compound & space group & system & measured & theory & remark & result \\
\hline
ZrSe$_{3}$ (zirconium triselenide) & - & freestanding sheet, ε$_{biax}$ = +4.8% in plane & - & DFT (PBEsol) & - & energy relative to the unstrained structure 36.83 meV/atom; average in-plane stress σ$_{2D}$ (+ tensile, − compressive) 4.453 N/m \\
Sr$_{2}$Cu$_{3}$O$_{5}$ & Cmmm & ε$_{biax}$ = -1% in the (010) plane & - & PBEsol+DMFT & - & theoretical VBM–CBM gap 0.0 eV \\
Ga3PAs2 & I-4m2 & - & - & PET-OMAD-S (machine-learned potential) & - & lowest zone-center optical phonon frequency (negative if imaginary) 66.42 cm⁻¹ \\
ordered Hf$_{0.5}$Ti$_{0.5}$In$_{0.5}$Al$_{0.25}$Ga$_{0.25}$ & Pmm2 & - & - & DFT (PBEsol) & - & formation energy per atom -0.3 eV per atom \\
CaVCrB6 & Imm2 & -0.8% biaxial strain in the (001) plane & - & HSE12s & - & average volume per atom 9 Å³ per atom \\
Zr$_{4}$SiN$_{5}$ & R$\bar{3}$m & - & - & PET-OMAD-S (machine-learned potential) & without LO-TO splitting & ω$_{max}$(Γ) 617 cm⁻¹ \\
Mg$_{2}$Hg$_{4}$SSe$_{5}$ & P3m1 & ε$_{biax}$ = -2% in the (0001) plane & - & r2SCAN-L & - & energy relative to the unstrained structure 5.101 meV/atom; mean in-plane stress σ$_{∥}$ (positive = tensile) -1.444 GPa \\
HgF (mercurous fluoride) & F$\bar{4}$3m & - & HgF (I4/mmm): volume = 18.25 Å³/atom (diffraction) & rev-vdW-DF2 & - & average volume per atom 22 Å³ per atom \\
AsP$_{3}$ & R3m & - & - & r2SCAN+D3(BJ) & - & average volume per atom 20 Å³ per atom \\
Ca$_{3}$CrN$_{3}$ & Cmcm & - & - & SCAN+rVV10 & - & theoretical VBM–CBM gap 0.0 eV \\
NiSi2P3 & Imm2 & +1.5% uniaxial strain along [001] & - & r2SCAN meta-GGA & - & average volume per atom 17 Å³ per atom \\
In$_{2}$AlPAs$_{2}$ & P3m1 & at 1.5 gigapascals & - & r2SCAN meta-GGA & - & hole effective mass (harmonic mean over directions) 0.189 mₑ \\
TaFe4Au & F-43m & - & - & MACE-MPA-0 (machine-learned potential) & - & formation energy per atom -0.1 eV per atom \\
SnTeSe & Pmn2$_{1}$ & - & - & r2SCAN meta-GGA & - & crystal density 5.646 g cm⁻³; ⟨d$_{NN}$⟩ 2.707 Å; a 4.385 Å; b-axis length 6.427 Å; length of lattice vector c 6.789 Å; ⟨d$_{NN}$⟩ (Sn site, 6-fold coordination) 3.079 Å \\
Ir3Si4 & R-3m & - & - & r2SCAN meta-GGA & - & average volume per atom 15 Å³ per atom \\
As$_{4}$Te$_{3}$ & R$\bar{3}$m & ε$_{biax}$ = +1.6% in the (0001) plane & - & M06-SX & - & theoretical VBM–CBM gap 0.0 eV \\
Mo16AgAu & C2/m & +1.6% uniaxial strain along [100] & - & r2SCAN meta-GGA & - & maximum first-shell Ag–neighbour separation r$_{max}$ 3.250 Å; average transverse strain -0.613 % \\
Hf6NiGa2 & P-62m & -1.5% uniaxial strain along [0001], other dimensions held & - & PBEsol+DMFT & - & maximum long-time d-shell magnetic moment in the paramagnetic phase 0.000 Bohr magnetons; highest instantaneous on-site magnetic moment of the d electrons 1.066 Bohr magnetons; QP mass enhancement 1.012 \\
Au3Mg & I4/mmm & - & - & r2SCAN meta-GGA & - & a 4.095 Å; length of lattice vector c 8.255 Å; crystal density 14.76 g cm⁻³; ⟨d$_{NN}$⟩ 2.896 Å; shortest Mg–neighbor distance in the first coordination shell 2.896 Å; maximum first-shell Mg–neighbour separation r$_{max}$ 2.907 Å \\
MgNi$_{4}$Sb$_{2}$ & R$\bar{3}$m & - & - & r2SCAN meta-GGA & - & formation energy per atom -0.1 eV per atom \\
SrCu$_{2}$GeSb$_{2}$ & P$\bar{3}$m1 & - & - & PET-MAD-S 1.6 (machine-learned potential) & - & average volume per atom 23 Å³ per atom \\
GaVO$_{4}$ (gallium vanadate) & Cmcm & cell parameters taken from AlVO$_{4}$ & - & r2SCAN meta-GGA & doubtful & average electron effective mass 2.81 mₑ \\
V$_{3}$Te$_{2}$Se$_{4}$ & Cm & - & - & optB88-vdW & - & electronic DOS in a window of about ±0.2 eV centered on the Fermi energy 0.565 states/eV per atom \\
NbMo$_{4}$Co & F$\bar{4}$3m & - & - & DFT (PBEsol) & not the ground state & C$_{44}$ 77.78 GPa; highest spin moment of any atom 1.610 Bohr magnetons; Poisson's ratio from the Hill-averaged bulk and shear moduli 0.376; speed of sound (longitudinal, polycrystalline) 5.518 km s⁻¹; speed of sound (shear waves, polycrystal) 2.463 km s⁻¹; θ$_{D}$^el 329.2 K \\
Pb2Cd4SSe5 & P3m1 & - & - & r2SCAN+rVV10 & - & average electron effective mass 0.22 mₑ \\
LaMgPS & R$\bar{3}$m & - & - & DFT (PBEsol) & - & average volume per atom 24 Å³ per atom \\
LaCoGeN & P4/nmm & - & - & PET-OMat-S (machine-learned potential) & - & lowest zone-center optical phonon frequency (negative if imaginary) 94.74 cm⁻¹ \\
WCo$_{4}$Ir$_{4}$ & Cm & - & - & HSE06 hybrid DFT & - & electronic DOS in a window of about ±0.2 eV centered on the Fermi energy 0.370 states/eV per atom; spin polarization around the Fermi energy -7.76 %; highest spin moment of any atom 2.115 Bohr magnetons \\
NaYO2 & R-3m & - & - & evGW@r2SCAN & - & theoretical min. direct gap 7.257 eV \\
ordered YTa$_{0.5}$Nb$_{0.5}$O$_{4}$ & P2 & - & - & DFT (PBEsol) & - & hole effective mass (harmonic mean over directions) 1.755 mₑ \\
Sc2GeO5 & C2/c & -2% uniaxial strain along [010] & - & DFT (PBEsol) & doubtful & hole effective mass (harmonic mean over directions) 2.877 mₑ \\
CoAg6Al & P4/mmm & +1.5% biaxial strain in the (001) plane & - & r2SCAN meta-GGA & - & electronic DOS in a window of about ±0.4 eV centered on the Fermi energy 0.330 states/eV per atom; highest spin moment of any atom 1.991 Bohr magnetons \\